First-principles data

SnONH (Pnma) was studied in HSE06+D3, where its computed band gap equals 3.6 eV.
Within HSE, Mg2ZnV2O8 (P21) is found to have a computed band gap of 5.2 eV.
As measured, PdPS (Pbcn) has a band gap of 1.4 eV (single crystal, 300 to 450 K, thermal gap, twice the activation energy, resistivity vs temperature). Within r²SCAN+rVV10, palladium phosphide sulfide (Pbcn) is found to have a computed band gap of 1.0 eV.
Cu2InAlSeS3 (P1) was studied in r²SCAN+rVV10, where its computed band gap equals 1.0 eV.
ZnSb₂ (P2₁/c) was studied in r²SCAN, where its computed band gap equals 0.6 eV.
Within DD-r²SCANH with spin-orbit coupling, Li₂InAlSi₂ (I4̄2d) is found to have a computed band gap of 0.6 eV.
When BAs (cubic (zinc blende), F-43m) is measured, the band gap is 1.82 eV (single crystal, 300 K, UV-visible absorption). wurtzite BAs (P63mc) was studied in an optimally tuned hybrid with spin-orbit coupling, where its computed band gap equals 1.8 eV.
MgHg₂ZnSe₄ (I4̄2m) was studied in r²SCAN+rVV10, where its computed band gap equals 0.7 eV.
Within HSE, VSbO4 (P21/m) is found to have a computed band gap of 3.1 eV.
magnesium diselenite (Pbcn) was studied in HSE, where its computed band gap equals 4.4 eV.
BiAuP₂S₆ (R3) was studied in G0W0 with spin-orbit coupling, where its computed band gap equals 2.4 eV.
Li2Ni19Si6O32 (R3m) was studied in HSE, where its computed band gap equals 3.9 eV.
Within HSE, Ca₂Bi₂TiTa₂O₁₂ (P1) is found to have a computed band gap of 3.9 eV.
Within HSE, MnGe₇O₁₆ (Immm) is found to have a computed band gap of 3.3 eV.
Within HSE, Sc15Sb17S48 (P1) is found to have a computed band gap of 2.0 eV.
Within r²SCANh, Ni₅MnTi₂O₁₂ (P1) is found to have a computed band gap of 2.0 eV.
CsRbCdSiSe₄ (I222) was studied in HSE, where its computed band gap equals 3.3 eV.
Within HSE, MgGa₂SnAs₄ (I4̄) is found to have a computed band gap of 1.0 eV.
CdGeTe₂ (Pnma) was studied in HSE, where its computed band gap equals 1.8 eV.
Within HSE, SrGa₂N₂ (R3̄m) is found to have a computed band gap of 1.8 eV.
Within G0W0 with spin-orbit coupling, HfNbONS₂ (P2₁) is found to have a computed band gap of 2.4 eV.
Cr3CN2 (P-6m2) was studied in r²SCAN, where its computed band gap equals 0.0 eV.
AgAuSiSe₃ (Cc) was studied in HSE, where its computed band gap equals 2.3 eV.
Tl2Pb2O3 (P21/c) was studied in r²SCAN, where its computed band gap equals 0.7 eV.